Q: What does PET-OMat-S (machine-learned potential) give for Al4 Ga1 Pt1 [P4/mmm, #123]?
A: The softest optical mode frequency at q = 0 (negative if unstable) is 101.4 cm⁻¹.

Q: What does DD-RSH-CAM give for rock-salt YN [Fm-3m] (+1.5% uniaxial strain along [001], other dimensions held)?
A: The computed energy gap is 1.12 eV.
As measured, unstrained YN (Fm-3m) has a band gap of 1.5 eV.

Q: What does GW (G₀W₀@PBE) give for CsCl-type RhIn [Pm-3m]?
A: The electronic DOS in a window of about ±0.2 eV centered on the Fermi energy is 0.622 states/eV per atom and the average band velocity magnitude at EF is 3.669 10⁵ m/s.

Task: estimate the PBEsol result for cubic Cs2AgBiBr6 (+1.2% biaxial strain in the (001) plane) (remark: without LO-TO splitting).
Answer: highest phonon wavenumber at q = 0 (without LO–TO splitting) 172 cm⁻¹
Experimentally, Cs2AgBiBr6 (Fm-3m) has a highest zone-centre phonon of 177 cm⁻¹ (by Raman spectroscopy, on a single crystal).